Simulation summary

We ran DFT-r2SCAN on Zr3GeSi [Cmmm] and found that its ρ$_{ph}$(300 K) along the best-conducting direction (r2SCAN, SOC-corrected where applicable) is 35.49 μΩ-cm.
We ran ensemble Monte Carlo (on r2SCAN's valleys corrected by HSE06) on AgZn$_{2}$GaS$_{4}$ [I-4, no. 82] (bands: hse06, direction: fastest, kelvin: 300, field: 20, length: 50) and found that its peak drift velocity v$_{p}$ of electrons is 1.82 10⁷ cm/s, its electric field to reach 90% of the maximum electron drift velocity is 47 kV/cm, its threshold field E$_{th}$ for peak electron velocity is 63 kV/cm, its relative decrease in electron velocity between the peak-velocity field and twice that field is 27 %, its drift velocity of electrons in an electric field of 20 kV/cm is 0.875 10⁷ cm/s and its average energy per electron in an electric field of 20 kV/cm is 0.051 eV.
We ran DFT-r2SCAN on TiOF [P4/mmm, no. 123] and found that its volume per atom is 11 Å^3/atom.
When the (111) surface plane of ScZnAl$_{2}$ [P4/mmm, no. 123] is calculated with DFT-r2SCAN, the γ$_{surf}$ is 1.6 J/m2.
When ordered AgIn$_{0.5}$Ga$_{0.5}$Se$_{2}$ [I-4, no. 82] is calculated with G0W0 from r2SCAN, with spin-orbit coupling where it matters, averaged at 300 K, over all directions, the average electron effective mass (G0W0) is 0.111 m₀.
We ran DFT-PBEsol on Ca2Rh3Au [R-3m] and found that its volume per atom is 18 Å^3/atom.
Measurements on Sb4Se3S3 (alloy, Pnma) find a band gap of 1.33 eV (nanostructure, optical absorption). We ran HSE06+D3 on Sb4Se3S3 [R3m] and found that its theoretical minimum direct band gap is 0.29 eV, its mass density is 5.63 g/cm3 and its decomposition energy (negative if stable) is 44 meV atom⁻¹.
When Th$_{2}$CN [R-3m, no. 166] is calculated with DFT (LDA), the E$_{f}$ is -1.1 eV atom⁻¹.
When PoO2 [Fm-3m] is calculated with DFT-r2SCAN, the elastic shear modulus is 83 GPa and the Young's modulus of elasticity is 217 GPa.
We ran r2SCAN+rVV10 on MnAu$_{8}$ [I4/mmm, no. 139] and found that its photon-energy span of the hyperbolic band is 0.00 eV, its chroma C* is 15, its color coordinate L* is 84, its colour coordinate a* is 5, its yellowness (b*) is 14 and its lowest principal plasma energy is 5.87 eV.
We ran isotropic Eliashberg theory in r2SCAN on KCuSn$_{2}$ [Cmcm, no. 63] and found that its superconducting critical temperature T$_{c}$ from the isotropic Eliashberg equations is 0.0 K.
When delta-SrSiO$_{3}$ is calculated with PBE0, the electronic contribution to the dielectric constant is 2.64, the lowest Γ-point optical vibrational wavenumber is 55 cm^-1 and the maximum zone-center phonon frequency with LO-TO splitting is 1090 cm^-1.
When SmPd2Ga3 [P6/mmm] is calculated with DFT-r2SCAN, the E$_{f}$ is -0.8 eV atom⁻¹.
We ran DFT-r2SCAN on RuTaO4 [I41md] and found that its mass density is 8.54 g/cm3, its decomposition energy (negative if stable) is 33 meV atom⁻¹, its cohesive energy is 6.49 eV atom⁻¹ and its electronic density of states at the Fermi level N(E$_{F}$) is 0.08 per eV per atom.
When SbAsTeSe$_{2}$ [R3m, no. 160] is calculated with DFT-HSE06, the theoretical minimum direct band gap is 0.48 eV.
When Sr$_{2}$BeO$_{3}$ [C2/c, no. 15] (temperature: 300) is calculated with Boltzmann equation in r2SCAN, the Tr(κ$_{L}$)/3 (r2SCAN, T = 300 K) is 2.62 W/m·K, the lowest principal lattice thermal conductivity at 300 K from the phonon Boltzmann equation with r2SCAN force constants is 2.17 W/m·K, the lattice thermal conductivity anisotropy ratio κ$_{max}$/κ$_{min}$ at 300 K (BTE, r2SCAN) is 1.58, the mean relative phonon linewidth at 300 K (BTE, r2SCAN) is 4.62 % and the off-diagonal share of the lattice thermal conductivity at 300 K from r2SCAN Boltzmann transport is 12.43 %.
We ran DFT-r2SCAN on TmMn$_{2}$O$_{6}$ [P-31m, no. 162] and found that its mass density is 6.36 g/cm3, its decomposition energy (negative if stable) is 71 meV atom⁻¹ and its electronic density of states at the Fermi level N(E$_{F}$) is 0.62 per eV per atom.
We ran DFT-r2SCAN on CuZn$_{2}$GaSe$_{4}$ [I-4, no. 82] and found that its total magnetic moment per atom is 0.0 μ_B/atom.
When InTe [P6$_{3}$/mmc, no. 194] is calculated with strained cells' levels (r2SCAN, without spin-orbit coupling), the deformation potential E$_{def}$ of the valence band is 2.5 eV.
When CuGa3P2Se2 [P-4m2] is calculated with DFT-HSE06, the volume per atom is 21 Å^3/atom.
We ran DFT-r2SCAN on the (211) surface plane of ordered Hf$_{0.5}$Ti$_{0.5}$W$_{2}$ [F-43m, no. 216] and found that its γ$_{surf}$ is 3.3 J/m2.
Measurements on MgAl2O4 (spinel, Fd-3m) find a thermal conductivity of 14.6 W/(m K) (300 K). We ran Boltzmann equation in r2SCAN on calcium ferrite-type MgAl$_{2}$O$_{4}$ [Pnma, no. 62] and found that its off-diagonal share of the lattice thermal conductivity at 300 K from r2SCAN Boltzmann transport is 10.93 %, its lattice thermal conductivity anisotropy ratio κ$_{max}$/κ$_{min}$ at 300 K (BTE, r2SCAN) is 2.72, its lowest principal lattice thermal conductivity at 300 K from the phonon Boltzmann equation with r2SCAN force constants is 6.00 W/m·K, its mean relative phonon linewidth at 300 K (BTE, r2SCAN) is 1.82 % and its Tr(κ$_{L}$)/3 (r2SCAN, T = 300 K) is 9.6 W/m·K.
We ran DFT-r2SCAN on Cr$_{2}$TiTe$_{4}$ [C2/m, no. 12] and found that its E$_{f}$ is -0.6 eV atom⁻¹.
We ran DFT-r2SCAN on the (20-1) surface of Nb4Ru [C2/m] and found that its γ$_{surf}$ is 2.6 J/m2.